{"compound": "Ge1 Ni1 Pt1 Si1", "space_group": "P4mm", "method": "revPBE", "density of electronic states g(E) within roughly 0.2 eV on either side of the Fermi level [states/eV per atom]": 0.286, "mean Fermi velocity ⟨vF⟩ [10⁵ m/s]": 5.921}
{"compound": "Al4 As3 Sb1", "space_group": "P3m1", "system": "neutral Al monovacancy (site 1 of 4), 32 atoms per supercell, pure elements as reference", "method": "MACE-MPA-0+D3(BJ) (machine-learned potential)", "formation energy [eV]": 3.56}
{"compound": "La1 Ru1 Si3(100) surface", "space_group": "I4mm", "system": "t_film = 6.4 Å", "method": "r²SCAN", "density of electronic states g(E) within roughly 0.2 eV on either side of the Fermi level [states/eV per atom]": 0.475}
{"compound": "Mo1 S4 Ti1", "space_group": "P-6m2", "system": "Re at the Mo position, site fraction 1/4", "method": "rev-vdW-DF2", "unit-cell parameter a [Å]": 3.232, "lattice parameter c [Å]": 12.00, "average distance from the impurity site to the 6 nearest atoms [Å]": 2.408, "relative change in volume per atom [%]": -1.320}
{"compound": "Fe2 Li2 P1 Sb1", "space_group": "P4mm", "method": "PET-OMat-S (machine-learned potential)", "cell volume per atom [Å^3/atom]": 15.5}
{"compound": "Au1 Li1 Sn2", "space_group": "P-3m1", "method": "rev-vdW-DF2", "density of electronic states g(E) within roughly 0.2 eV on either side of the Fermi level [states/eV per atom]": 0.350, "mean Fermi velocity ⟨vF⟩ [10⁵ m/s]": 10.01}
{"compound": "Ge2 O12 Si1 Sn3", "space_group": "P2", "method": "GGA-PBE", "calculated Eg [eV]": 2.38}
{"compound": "Ag3 In1(10-10) surface", "space_group": "P-3m1", "system": "t_film = 7.8 Å", "method": "GGA-PBEsol", "surface energy per unit area [J/m^2]": 0.62}
{"compound": "Ga2 Se1 Te1", "space_group": "P3m1", "system": "neutral Se monovacancy (site 3 of 4), 48 atoms per supercell, pure elements as reference", "method": "PBE+D3", "remark": "doubtful: it includes the strain energy of another functional's geometry", "formation energy [eV]": 3.05}
{"compound": "CuAu-I ordered InGaAs2", "system": "neutral As monovacancy, 32-atom simulation cell", "method": "revPBE", "remark": "doubtful", "total magnetic moment per cell [μ_B]": 0.397, "maximum spin magnetic moment on a single atom [μ_B]": 0.071}
{"compound": "As2 Ga3 Sb1(11-20) surface", "space_group": "P3m1", "system": "t_film = 4.2 Å", "method": "GGA-PBE", "average distance from each atom to its closest neighbor [Å]": 2.481, "slab thickness d between the centres of the outermost atoms [Å]": 2.976, "minimum distance between any two atoms [Å]": 2.444}
{"compound": "Pd1 Pt1 Si2(100) surface", "space_group": "Pmn2_1", "system": "t_film = 7.1 Å", "method": "GGA-PBE", "density of electronic states g(E) within roughly 0.2 eV on either side of the Fermi level [states/eV per atom]": 0.393}
{"compound": "K3 Nb1 O9 Ta2", "space_group": "P4/mmm", "system": "neutral Nb-on-Ta antisite defect, 30 atoms per supercell, pure elements as reference", "method": "GGA-PBEsol", "formation energy [eV]": 0.61}
{"compound": "Hf3Co2Ge3", "space_group": "Cmcm", "method": "GGA-PBEsol", "density of electronic states g(E) within roughly 0.4 eV on either side of the Fermi level [states/eV per atom]": 0.696}
{"compound": "rock-salt calcium telluride", "experiment": "optical gap = 4.1 eV", "method": "HSE", "calculated Eg [eV]": 2.25}
{"compound": "chromium disilicide(110) surface", "space_group": "I4/mmm", "system": "t_film = 8.7 Å", "method": "PW91", "remark": "doubtful", "density of electronic states g(E) within roughly 0.2 eV on either side of the Fermi level [states/eV per atom]": 0.701}